Task: estimate the r²SCAN result for NiRh$_2$Ti$_3$ (P$\bar{3}$m1).
Answer: calculated band gap E$_g$ 0.00 eV

Task: estimate the HSE result for Fr2CuF5 (P4/mmm) (remark: doubtful: it includes the strain energy of another functional's geometry).
Answer: formation energy from the elements -2.20 eV per atom

Task: estimate the r2SCAN+D3(BJ) result for Sc$_2$CI$_2$ (P$\bar{3}$m1) (-1% isotropic strain within the (0001) plane).
Answer: strain energy 2.881 meV atom⁻¹ and average in-plane normal stress (+ tensile, − compressive) -1.945 GPa

Q: What does GGA-PBEsol give for ordered In$_{0.5}$Al$_{0.5}$P (P$\bar{4}$m2) (under uniaxial strain of +2% in the [001] direction)?
A: The lowest ω$_{opt}$(Γ) (< 0 if imaginary) is 97.53 cm⁻¹, the average electronic part of the relative permittivity is 9.596 and the polarization-averaged long-wavelength refractive index is 3.098.
Experimentally, In0.5Al0.5P (alloy, F-43m) has a refractive index of 2.9251 (film, at 1735.21 nm, spectroscopic ellipsometry at 1.735 µm).

Task: estimate the r²SCAN result for Rh$_4$Co$_4$Hg$_4$Al$_3$Ga (P$\bar{4}$3m) (3 GPa).
Answer: net magnetic moment μ 0.33 μ_B/atom

Task: estimate the HSE result for PbHg$_2$ZnS$_4$ (R3m).
Answer: formation energy from the elements -0.38 eV per atom

Task: estimate the HSE12s result for Mg$_4$PdRh (Cmmm).
Answer: density of states N(E) averaged over approximately E$_F$ ± 0.2 eV 0.299 states/eV per atom

Task: estimate the HSE result for Ti2N2S (P-3m1).
Answer: atomic volume 11.9 Å^3/atom

Q: What does SevenNet-l3i5 (machine-learned potential) give for zircon-type LaVO$_4$ (under uniaxial strain of -2% in the [100] direction)?
A: The atomic volume is 15.4 Å^3/atom.
Experimentally, unstrained LaVO4 (P21/c) has a volume of 13.90 Å³/atom (293 K, diffraction).

Task: estimate the HSE result for Zn2AlBiO6 (R3).
Answer: calculated band gap E$_g$ 2.12 eV

Q: What does DFT-LDA give for InSeBr (P2$_1$/m)?
A: The m$_h$* (harmonic average over directions) is 1.074 mₑ.

Q: What does r2SCAN+D4 give for SrAuAs (P$\bar{6}$m2) (1 GPa)?
A: The density of states N(E) averaged over approximately E$_F$ ± 0.2 eV is 0.055 states/eV per atom.

Q: What does r²SCAN give for VPt$_3$ (P6$_3$/mmc) (ISPIN = 1)?
A: The density of states N(E) averaged over approximately E$_F$ ± 0.2 eV is 1.159 states/eV per atom and the ΔE with respect to the FM-initialized state is 108.3 meV per V atom.

Task: estimate the SCAN result for Sc$_2$MnRh$_3$ (P$\bar{3}$m1).
Answer: net magnetic moment μ 0.78 μ_B/atom

Task: estimate the r2SCAN+rVV10 result for CoIr3 (Pm-3m).
Answer: density of states N(E) averaged over approximately E$_F$ ± 0.2 eV 1.359 states/eV per atom and mean Fermi velocity ⟨v$_F$⟩ 4.157 10⁵ m/s

Task: estimate the BEEF-vdW result for YNi$_2$Ga (P6$_3$/mmc) (-3% isotropic strain within the (0001) plane).
Answer: atomic volume 16.2 Å^3/atom

Task: estimate the MACE-MPA-0 (machine-learned potential) result for quaternary Heusler CrFeCoGe (F-43m).
Answer: Hill-averaged shear modulus G$_H$ 49.38 GPa, isotropic Young's modulus in the Voigt–Reuss–Hill (VRH) scheme 135.8 GPa, c$_{11}$ 203.4 GPa, c$_{12}$ 171.0 GPa, c$_{44}$ 99.50 GPa and Poisson's ratio (Voigt–Reuss–Hill average) 0.376

Task: estimate the r2SCAN+rVV10 result for LiScTi2O6 (R3).
Answer: calculated min. direct gap 3.811 eV

Task: estimate the SevenNet-0 (machine-learned potential) result for BaHTeI (P6$_3$mc).
Answer: atomic volume 39.2 Å^3/atom

Task: estimate the optB88-vdW result for RuRh (P$\bar{3}$m1) (under uniaxial strain of +2% in the [11$\bar{2}$0] direction).
Answer: density of states N(E) averaged over approximately E$_F$ ± 0.2 eV 1.199 states/eV per atom

Task: estimate the MACE-MPA-0 (machine-learned potential) result for CsRb$_3$Gd$_4$Te$_8$ (R$\bar{3}$m).
Answer: B$_0$ 25 GPa

Task: estimate the WC result for MoW$_2$Se$_3$Te$_3$ (P3m1) (4 GPa).
Answer: density of states N(E) averaged over approximately E$_F$ ± 0.2 eV 0.364 states/eV per atom

Task: estimate the r2SCAN+SOC result for Sc$_2$Rh$_4$Zn$_2$B (I4/mmm).
Answer: density of states N(E) averaged over approximately E$_F$ ± 0.2 eV 0.403 states/eV per atom

Task: estimate the PET-OMat-S (machine-learned potential) result for Ti$_2$W$_2$AgCu$_5$ (P4mm).
Answer: lowest ω$_{opt}$(Γ) (< 0 if imaginary) -68.23 cm⁻¹

Task: estimate the HSE12 result for Hf$_2$InP (P6$_3$/mmc).
Answer: calculated band gap E$_g$ 0.00 eV

Task: estimate the DFT-LDA result for SnTiH$_6$ (Fm$\bar{3}$m).
Answer: lowest ω$_{opt}$(Γ) (< 0 if imaginary) -358.5 cm⁻¹

Task: estimate the GGA-PBEsol result for Ru$_5$Rh (C2/m) (-2.4% isotropic strain within the (001) plane).
Answer: atomic volume 12.9 Å^3/atom

Q: What does GGA-PBEsol give for SnGeSi7C3 (Cm)?
A: The density of states N(E) averaged over approximately E$_F$ ± 0.4 eV is 0.200 states/eV per atom.

Q: What does DD-r2SCANH give for C$_{16}$H$_8$N$_2$ (P$\bar{1}$) (3 GPa)?
A: The calculated min. direct gap is 2.531 eV.

Q: What does HSE give for NaLi$_3$Au$_4$Br$_8$ (R$\bar{3}$m)?
A: The atomic volume is 29.4 Å^3/atom.

Task: estimate the GGA-PBEsol result for Sr$_3$Cr$_2$N$_8$ (R$\bar{3}$m) (at the lattice parameters of Sr$_3$Cr$_2$O$_8$).
Answer: density of states N(E) averaged over approximately E$_F$ ± 0.4 eV 0.462 states/eV per atom, spin polarization P close to the Fermi level 1.18 % and highest spin magnetic moment among all atomic sites 0.653 μB

Task: estimate the PET-OMAD-S (machine-learned potential) result for Au2CdGeSe2Te2 (Fmm2).
Answer: B$_0$ 56 GPa